[r²SCAN+D3(BJ)] Cd3BeS2Te2 (space group R3m), neutral vacant beryllium site, calculated in a cell of 32 atoms (remark: doubtful: the run may have ended in a false, metastable or unconverged electronic or spin state): calculated widest band gap in the vicinity of the Fermi level = 0.762 eV
[N12-SX] AgCsPSe3 (space group P21/c): calculated widest band gap in the vicinity of the Fermi level = 2.532 eV, calculated electronic gap between occupied and empty levels = 2.532 eV; vs experiment: band gap = 2.55 eV (powder, 295 K, diffuse reflectance)
[r2SCAN] Mo2KO2Cl7 (space group C2/c), selenium dopant on a chlorine site (site 4 of 4), substituted fraction x = 1/14: calculated widest band gap in the vicinity of the Fermi level = 1.296 eV, calculated electronic gap between occupied and empty levels = 1.296 eV
[HSE06] AlAgS2 (space group R-3m): calculated widest band gap in the vicinity of the Fermi level = 2.683 eV, calculated electronic gap between occupied and empty levels = 2.683 eV; vs experiment: AlAgS2 (chalcopyrite, I-42d): band gap = 3.13 eV
[B3LYP] Al2MgO4 (space group I41/amd): calculated widest band gap in the vicinity of the Fermi level = 7.688 eV, calculated electronic gap between occupied and empty levels = 7.688 eV
[r²SCAN+rVV10+SOC] ordered Ga0.75Al0.25P0.75As0.25 (space group Pm), germanium dopant on an aluminum site, substituted fraction x = 1/4: calculated widest band gap in the vicinity of the Fermi level = 1.226 eV, calculated electronic gap between occupied and empty levels = 0.000 eV
[r²SCANh] InVO4 (space group Cmcm): calculated widest band gap in the vicinity of the Fermi level = 4.592 eV, calculated electronic gap between occupied and empty levels = 4.592 eV
[HSE06] HgTl2Se2 (space group P21/c): calculated widest band gap in the vicinity of the Fermi level = 1.147 eV, calculated electronic gap between occupied and empty levels = 1.147 eV